BeZr<sub>2</sub>Si in Amm2
functional: r2SCAN meta-GGA
volume: 17.1 Å³/atom

ScZnSi in P-6m2
functional: r2SCAN+rVV10
volume: 17.1 Å³/atom

Pd<sub>2</sub>Ni<sub>4</sub>Sc<sub>2</sub>B in P4/mmm
functional: r2SCAN meta-GGA
volume: 12.9 Å³/atom

BaPbTi2O6 in P4mm
functional: HSE06 hybrid DFT
volume: 13.6 Å³/atom

SmThN2 in R-3m
functional: r2SCAN meta-GGA
volume: 16.8 Å³/atom

SbAsO<sub>4</sub> in P2<sub>1</sub>/m
functional: r2SCAN+rVV10
volume: 14.6 Å³/atom
observed: volume = 14.65 Å³/atom (diffraction)

PdMgF<sub>6</sub> in R-3
functional: r2SCAN meta-GGA
volume: 12.0 Å³/atom
observed: volume = 12.06 Å³/atom (diffraction)

Bi<sub>2</sub>MgBa in I4/mmm
functional: DFT-LDA
volume: 32.0 Å³/atom

IrHf in P4/mmm
functional: r2SCAN meta-GGA
volume: 17.3 Å³/atom

VLiPO<sub>4</sub> in P4<sub>1</sub>22
functional: r2SCAN meta-GGA
volume: 9.2 Å³/atom

K<sub>4</sub>H<sub>4</sub>O in Fmm2
functional: rev-vdW-DF2
volume: 19.9 Å³/atom

Li<sub>2</sub>NBr in C2/m
functional: r2SCAN meta-GGA
volume: 17.2 Å³/atom